Formula; Space group; Case; Functional; Theoretical bandgap [eV]; expt.
S2 Sc1 Tl1; P63/mmc, no. 194; (11-20) surface plane, 3.8 Å thick; r2SCAN; 2.99; bulk S2 Sc1 Tl1 (P63/mmc): band gap = 1.51 eV (optical)
CuAu-ordered GaP0.5As0.5; P-4m2, no. 115; -; HSEsol; 1.59; GaP0.5As0.5 (alloy, F-43m): band gap = 2.0 eV (300 K)
4H-SiC; P63mc; -; PBE0@PBE; 3.84; band gap = 3.26 eV (4H, 300 K)
cadmium stannate; -; film, in (010) orientation,, ca. 10 Å thick; HSE06@PBE; 2.02; -
FeB-type titanium monosilicide; -; -; PW91; 0.00; band gap = 0 eV (metallic, no gap)
diamond cubic Si; Fd-3m; (111) surface, 9.4 Å film, hydrogen-capped; HSE06@PBE; 1.75; bulk Si (diamond, Fd-3m): band gap = 1.11 eV (298 K)
C1 N2 Nb2 Zr1; I4/mmm, no. 139; (001) surface plane, 6.7 Å thick; PBE; 0.00; -
zinc-blende Si0.5Ge0.5; F-43m, no. 216; (110) surface plane, slab thickness 3.9 Å, H-passivated; PBE; 2.28; Si0.5Ge0.5 (alloy, amorphous): optical gap = 1.43 eV (film, hydrogenated a-Si,Ge:H, about 50 at.% Ge, magnetron sputtered, Tauc plot)
TiNiSi; F-43m; -; TASK; 0.97; -
Ba1 Bi1 Sb1 Sr3; Imm2, no. 44; -; LAK; 0.00; -
ordered Mg0.25Zn0.75O; Cm, no. 8; (010) surface plane, 4.9 Å thick; PBE0@PBE; 4.41; Mg0.25Zn0.75O (alloy, wurtzite, P63mc): band gap = 3.8 eV (film, 300 K, optical absorption)
beta-tin; -; (110) surface plane, 6.2 Å thick; PBEsol; 0.00; bulk Sn (I41/amd): band gap = 0 eV (a metal, no gap)
ordered W0.5Mo0.5; -; film, in (100) orientation,, ca. 8 Å thick, outermost molybdenum exchanged for tantalum; PBE; 0.00; -
Zn2STe; R3m; (11-20) surface, 6.1 Å film; PBE; 1.80; bulk ZnS0.5Te0.5 (alloy): band gap = 2.36 eV
rock-salt scandium nitride; -; (001) surface plane, 9.0 Å thick; HSE06; 1.07; bulk ScN (Fm-3m): band gap = 0.9 eV
2H-gallium(II) sulfide; -; free-standing 2D crystal, 3 ML; PBE; 1.86; GaS (beta-GaS, hexagonal layered, P63/mmc): band gap = 2.44 eV (few layers, 10.3 nm, spectroscopic imaging ellipsometry)